DFT results

With AM05, we obtain for CoGa2O4 (space group Imma) an atomic volume of 10 Å3/atom. With revPBE, we obtain for KBaB5O9 (space group P21/c, No. 14) a ΔH_f of -2.4 eV atom⁻¹. With r2SCAN, we obtain for B1 BaSe (structure relaxed with r2SCAN+rVV10) a high-frequency dielectric constant of 4.79. As measured, BaSe (Fm-3m) has an electronic permittivity of 4.9 (rock-salt). Calculations on ZrS3 (space group P21/m) with r2SCAN+rVV10 yield a maximum phonon frequency at Γ with the non-analytical term correction of 537 cm-1. With BLYP, we obtain for LiGaSe2 (space group Pna21) a length of lattice vector a of 7.085 Å, a b of 8.451 Å and a lattice constant c of 6.783 Å. Experimentally, it has a = 6.832, b = 8.237, c = 6.535 Å (diffraction, on the paper's own axes). With PBE+D3, we obtain for alpha-Ta5Si3 (space group I4/mcm, No. 140) a ΔH_f of -0.7 eV atom⁻¹. Experimentally, it has a formation enthalpy of -0.4339 eV/atom. Calculations on Fe3C-type Pd3Si with SCAN yield a ΔH_f of -0.7 eV atom⁻¹. In the lab, Pd3Si (Pnma) shows a formation enthalpy of -252.3 kJ/mol. With PBE+D3, we obtain for ICl (space group P21/c, No. 14) an atomic volume of 34 Å3/atom. Measurements on it find a volume of 35.72 Å³/atom (diffraction). With PBEsol with its own U and V, we obtain for NdVO4 (space group I41/amd, No. 141) (with r2SCAN cell and atomic positions) (remark: 4f levels left out) a theoretical bandgap energy of 3.7 eV. In experiments on it, the band gap is 3.72 eV (optical absorption). Calculations on Ti2SnC MAX phase (space group P63/mmc, No. 194) with optB86b-vdW yield an atomic volume of 15 Å3/atom. With MS2, we obtain for goslarite (ZnSO4·7H2O) a length of lattice vector a of 6.758 Å, a b of 11.850 Å and a lattice constant c of 12.097 Å. Calculations on chalcopyrite ZnSnAs2 (space group I-42d) with HSE06 yield a ΔH_f of -0.3 eV atom⁻¹. Experiment gives it a formation enthalpy of -58.6 kJ/mol.